## Co₂B (I4/mcm)
BLYP results
spin moment per Co atom: 1.11 μB
lab value: ordered moment = 0.8 μB (tetragonal CuAl2-type, for Co)

## spinel CoCr₂O₄ (Fd-3m)
r2SCANh results
spin moment per Co atom: 2.47 μB
spin moment per Cr atom: 2.45 μB

## orthorhombic Co₂Si
HSE06 hybrid DFT results
spin moment per Co atom: 1.62 μB

## Co2Al5 (P63/mmc)
revPBE results
spin moment per Co atom: 0.00 μB

## Co₂MnSn (Fm-3m)
HSE06+D3 results
spin moment per Co atom: 1.69 μB
spin moment per Mn atom: 3.96 μB
lab value: ordered moment = 0.75 μB (L2_1, for Co), ordered moment = 3.6 μB (L2_1, for Mn)

## Co3Al2Si3O12 (Ia-3d)
PBE0 results
spin moment per Co atom: 2.69 μB

## CoPt3 (Pm-3m)
PBE0 results
spin moment per Co atom: 2.51 μB
spin moment per Pt atom: 0.37 μB
lab value: ordered moment = 1.64 μB (for Co, polarized neutron diffraction), ordered moment = 0.26 μB (for Pt, polarized neutron diffraction)

## CoTa₂O₆ (P4₂/mnm)
GGA-PBE results
spin moment per Co atom: 2.49 μB